First-principles data

Q: What does revTPSS give for monoclinic Pb2VO8Se2Cl [P21]?
A: The atomic volume is 16.0 Å^3/atom.
As measured, it has a volume of 15.75 Å³/atom (293 K, diffraction).